Task: estimate the HSE result for rhombohedral AlIn6N6Sb (#160).
Answer: mean atomic volume 16.9 Å^3/atom

Q: What does GGA-PBEsol give for Cd4S3Se (Cm) (remark: doubtful)?
A: The average electronic part of the relative permittivity is 6.640 and the mean long-wavelength refractive index is 2.577.
When CdSe0.25S0.75 (alloy, P63mc) is measured, the refractive index is 2.32 (film, transmission).

Task: estimate the AM05 result for Zr2Pd4ZnAl (P-3m1).
Answer: enthalpy of formation -0.73 eV per atom

Q: What does DFT-LDA give for gamma-AlTi (remark: without LO-TO splitting)?
A: The ω_max(Γ) is 319 cm^-1.